Simulation summary

Calculations on sulvanite-type copper niobium selenide with r2SCAN meta-GGA yield a theoretical band gap of 1.52 eV. Experiment gives it an optical gap of 2.17 eV (from a Tauc plot for direct transitions, at an unstated temperature, by diffuse reflectance, on a powder).
With HSE06 hybrid DFT, we obtain for wurtzite cadmium selenide a theoretical smallest direct gap of 1.310 eV. As measured, it has a band gap of 1.7 eV (bulk).